We ran HSE06 on RbCuC2 in P4/mmm and found that its theoretical energy band gap is 3.2 eV.
When RbCsMgBr3Cl in Imm2 is calculated with PBEsol, the theoretical energy band gap is 4.0 eV.
We ran HSE12s+SOC on RuPt2Al4 in R-3m (-1% uniaxial strain parallel to [0001]) and found that its theoretical energy band gap is 0.0 eV.
When Ag2BrICl2 in P1 is calculated with HSE06+D3(BJ), the theoretical energy band gap is 0.0 eV.
We ran LDA on MgGeBi2 in I-42d and found that its theoretical energy band gap is 0.0 eV.
We ran r²SCAN+D3(BJ) on Ba4O3 in P-43m (+3.6% biaxial strain in the (111) plane, other dimensions held) and found that its theoretical energy band gap is 0.2 eV.
We ran HSE12 on W2InGaO8 in Imm2 and found that its theoretical energy band gap is 0.0 eV.
When HfZr2TiO8 in P-42m (+0.5% biaxial strain in the (100) plane) is calculated with HSE06, the theoretical energy band gap is 5.1 eV.
We ran MS-B86bl on Cu3VO3Te in R3m and found that its theoretical energy band gap is 1.4 eV.
When TaMoRu3Ag3 in P-6m2 is calculated with HSE06, the theoretical energy band gap is 0.0 eV.
When Ba3NBi in P63/mmc (on the lattice of Ba3NSb) is calculated with optPBE-vdW, the theoretical energy band gap is 0.8 eV.
Measurements on Ba2In2O5 (Ima2) find an optical gap of 2.94 eV (at an unstated temperature, by diffuse reflectance spectroscopy, on a polycrystal). When Ba2In2O5 in P4/mmm is calculated with DD-PBE0+SOC, the theoretical energy band gap is 2.0 eV.
We ran HSE06 on BaNi3Zn2 in P6/mmm and found that its theoretical energy band gap is 0.0 eV.
When Ba2LaRuO6 in P-1 is calculated with B3PW91 (remark: not the ground state), the theoretical energy band gap is 2.4 eV.
Experiment gives unstrained Ga0.2In0.8P (alloy, F-43m) a band gap of 1.54 eV (single crystal, 300 K, direct, absorption). When In4GaP5 in I-4 (-1.5% uniaxial strain parallel to [100]) is calculated with HLE17, the theoretical energy band gap is 1.1 eV.
When Ni2AuSi in P4/mmm (at the lattice parameters of Ni2AuGa) is calculated with WC, the theoretical energy band gap is 0.0 eV.
When Sc4S in R-3m is calculated with HISS, the theoretical energy band gap is 0.0 eV.
We ran GAM on SnGe4C in P3m1 and found that its theoretical energy band gap is 0.0 eV.
We ran HSE06 on BaMnWO6 in P312 (+2% uniaxial strain along [11-20]) and found that its theoretical energy band gap is 3.7 eV.
We ran DD-r²SCANH on Fr2CuAgO4 in Amm2 (+3% strain along the [100] axis, no transverse cell relaxation) and found that its theoretical energy band gap is 3.8 eV.
We ran DSH on MgZnSe2 in R3m and found that its theoretical energy band gap is 3.3 eV.
We ran r²SCAN+D3(BJ) on In2SeS in Cm (-2% uniaxial strain along [010]) (remark: doubtful: two programs disagree under rev-vdW-DF2) and found that its theoretical energy band gap is 1.6 eV.
We ran HSE06 on TaAu3 in Pmmn and found that its theoretical energy band gap is 0.0 eV.
When Ti2W2N3 in I4/mmm is calculated with vdW-DF-cx, the theoretical energy band gap is 0.0 eV.
We ran PBEsol+SOC on SnSi7 in P-4m2 (remark: doubtful: the gap is so narrow that the bands may be crossed or inverted) and found that its theoretical energy band gap is 0.1 eV.
We ran HSE06 on Al3BN3P in P3m1 (at the lattice parameters of Ga3BN3P) and found that its theoretical energy band gap is 2.0 eV.
In experiments on unstrained PdIn (B2, Pm-3m), the band gap is 0 eV (a metal, no gap). We ran LDA on CsCl-type PdIn ((111) plane strained biaxially by +2%) and found that its theoretical energy band gap is 0.0 eV.
In experiments on Mg (P63/mmc), the band gap is 0 eV (hex, a metal, no gap). We ran HSE06 on hcp magnesium and found that its theoretical energy band gap is 0.0 eV.
We ran LDA on PZT 50/50 (Pb2ZrTiO6) in Cm ((010) plane strained biaxially by -1.5%) and found that its theoretical energy band gap is 2.4 eV.
We ran HSE06 on KCuCl2 in I-42d ((001)-plane biaxial strain: +1.5%, cell clamped out of plane) and found that its theoretical energy band gap is 2.9 eV.
We ran HSE06 on TiNbGe2As2 in P4mm and found that its theoretical energy band gap is 0.0 eV.
We ran HSE06 on HfAu2 in I4/mmm and found that its theoretical energy band gap is 0.0 eV.